Computed values

When Gd4Bi3 (I-43d) is calculated with r²SCAN+rVV10, the largest atomic moment is 7.41 μB, the magnetisation is 1.72 T, the size of the spin polarisation at Fermi level is 100 % and the lead of parallel spins over the best other order is 97 meV per magnetic atom.
We ran PBE on KClO4 (potassium perchlorate) (F-43m) and found that its density is 2.04 g/cm³, its energy above competing phases is 71 meV/atom and its cohesive energy is 3.06 eV/atom. In experiments on it, the density is 2.177 g/cm³ (cubic, 613 K, X-ray density, X-ray powder diffraction).
We ran vdW-DF3-opt2 on AlAsTe3 (P21/m) and found that its volume is 31.5 Å³ per atom.
When HfTaRh4B4 (P1) is calculated with r2SCAN, the net moment is 0.00 μB per atom.
We ran r2SCAN on FeGe2As (I212121) and found that its net moment is 0.00 μB per atom.
We ran PBE on Sb2AsS2 (C2/m) and found that its density is 4.95 g/cm³, its energy above competing phases is 12 meV/atom and its cohesive energy is 3.06 eV/atom. When Sb2AsS2 (C2/m) is measured, the density is 5.21 g/cm³ (paakkonenite).
We ran r²SCAN+rVV10 on SnBr2 (tin(II) bromide) (Pnma) and found that its calculated band gap is 2.68 eV. In the lab, it shows a band gap of 3.4 eV (powder, 300 K, diffuse reflectance).
We ran r2SCAN on Li2RhP (P63/mmc) and found that its volume is 13.8 Å³ per atom.
We ran rev-vdW-DF2 on Lu3SeI7 (P3m1) and found that its energy of formation is -1.40 eV per atom.
When Sr4Sn3VO12 (P21/m) is calculated with r²SCAN+U (remark: the magnetic order is undecided), the largest atomic moment is 0.81 μB, the magnetisation is 0.05 T and the lead of parallel spins over the best other order is 0.0 meV per magnetic atom.
When Co3Zn5Ga4 (P4/mmm) is calculated with r2SCAN, the net moment is 0.00 μB per atom.
We ran PBE on Dy2Tl (P63/mmc) (remark: 4f moments left out) and found that its net moment is 0.16 μB per atom.
We ran r²SCAN+rVV10 on β-rubidium oxalate and found that its bulk modulus is 37 GPa.
When Zr8CuCd (P4/mmm) is calculated with PBEsol, the density is 7.23 g/cm³ and the states at Fermi level is 0.90 per eV per atom.
When FeO (P2) is calculated with r²SCAN+U, the volume is 10.3 Å³ per atom. Experimentally, FeO (R-3m) has a volume of 10.05 Å³/atom (10 K, diffraction).
When Be2B2O5 (I-42m) is calculated with r2SCAN, the bulk modulus is 115 GPa.